Computed values

Within DFT-PBEsol, Sn₃Si₂C₃ [Fmm2, #42] is found to have a volume of 17 Å³/atom.

LuNb2Al4 [I4/mmm] was studied in DFT-HSE06, where its volume equals 18 Å³/atom.

Within DFT-r2SCAN, Co₄Pd [R3̄m, #166] (spin polarization neglected) is found to have a density of states within about 0.2 eV of the Fermi level of 2.160 states/eV per atom.

Within DFT (LDA), CdMnSe2 [Cm] (remark: doubtful) is found to have a hole mass (harmonic mean over directions) of 0.672 m_e.

Within DFT-PBEsol, Rb₂SnSe₂O₈ [R3̄m, #166] is found to have a formation energy of -1.2 eV/atom.

Within EAM (force field), PtPd2Al [Fmmm] (+2% uniaxial strain along [100]) (remark: doubtful) is found to have a volume of 15 Å³/atom.

Within DFT-r2SCAN, a 2D sheet of CdGe₅O₆ is found to have a calculated smallest direct gap of 1.510 eV.

ScPtCuAl [F-43m] was studied in PET-OMat-S (machine-learned potential), where its bulk modulus equals 132 GPa.

Within DFT-PBEsol, NbAs [I4₁md, #109] is found to have a volume of 17 Å³/atom. Experimentally, NbAs (I41md) has a volume of 17.39 Å³/atom (diffraction).

Within DFT-r2SCAN, Ba₅Ga₅Sn [P6̄m2, #187] (+1.2% (0001) biaxial strain) is found to have a density of states within about 0.4 eV of the Fermi level of 0.355 states/eV per atom, an energy relative to the unstrained cell of 1.992 meV/atom and a mean in-plane stress, positive in tension of 0.836 GPa.

C7H5Br2NO2 [P-1] was studied in B3LYP, where its calculated smallest direct gap equals 4.218 eV.

Ta₃W₂Mo₃ [Imm2, #44] (-0.5% (010) biaxial strain) was studied in EAM (force field), where its energy relative to the unstrained cell equals 1.040 meV/atom and its mean in-plane stress, positive in tension equals -2.050 GPa.

MgZr₃C₂ [P6₃/mmc, #194] was studied in PET-OMat-S (machine-learned potential), where its shear modulus (Hill average) equals 57.35 GPa, its Young's modulus (Hill average) equals 145.2 GPa, its elastic constant C11 equals 241.5 GPa, its elastic constant C12 equals 67.89 GPa, its elastic constant C13 equals 40.47 GPa and its elastic constant C33 equals 169.8 GPa.

Within mTASK, Pb₃CdSSe₃ [Imm2, #44] (+2% strain along the [100] axis, no transverse cell relaxation) is found to have a hole mass (harmonic mean over directions) of 0.278 m_e.

Within rVV10, AlGa₃Sn₄S₄ [Pm, #6] (4.5 GPa) (remark: doubtful: the cells may differ in a second way, such as a distortion that only some of them made, so their differences needn't come from the stated change) is found to have a density of states within about 0.4 eV of the Fermi level of 0.278 states/eV per atom.

Fe₇Ni [P2/m, #10] was studied in MACE-MPA-0 (machine-learned potential), where its volume equals 12 Å³/atom.